DFT results

DFT-r2SCAN predicts that a (100)-oriented orthorhombic Sr2RuO5 surface in #62 (remark: may be polar) has a surface energy of 0.73 J/m². r2SCAN+U gives tetragonal RbFeO2 in #136 a magnetic moment of 0.00 μB per atom. DFT-r2SCAN gives FeNiSb in F-43m a volume of 16.5 Å³ per atom. DFT-r2SCAN gives trigonal PtTiTe4 in #164 (remark: the magnetic order is undecided) a largest atomic moment of 0.22 μB, a magnetisation of 0.01 T, a size of the spin polarisation at Fermi level of 54 % and a lead of parallel spins over the best other order of 0.1 meV per magnetic atom. DFT-r2SCAN gives triclinic Mg3HfO5 in #2 a volume of 10.4 Å³ per atom. r2SCAN+rVV10 predicts that orthorhombic MoAu3P2 in #36 has a volume of 16.6 Å³ per atom. r2SCAN+rVV10 gives monoclinic Mn3ZrS5 in #8 a formation energy of -1.28 eV per atom. r2SCAN+U predicts that trigonal NiWO4 in #149 has a formation energy of -1.88 eV per atom. In the lab, NiWO4 (P2/c) shows a formation enthalpy of -1127 kJ/mol, or -1.947 eV/atom. DFT-r2SCAN gives hexagonal InAlS3 in #169 a density of 3.32 g/cm³, an energy above competing phases of -11 meV/atom and a cohesive energy of 3.99 eV/atom. r2SCAN+rVV10 gives triclinic MgSiO2(CO3) in #1 a density of 2.62 g/cm³, an energy above competing phases of 181 meV/atom and a cohesive energy of 5.95 eV/atom. r2SCANh predicts that zinc-blende GaAs in F-43m has a magnetic moment of 0.00 μB per atom. DFT-r2SCAN gives a (001)-oriented tetragonal MnCuBi surface in #129 a work function of 3.65 eV.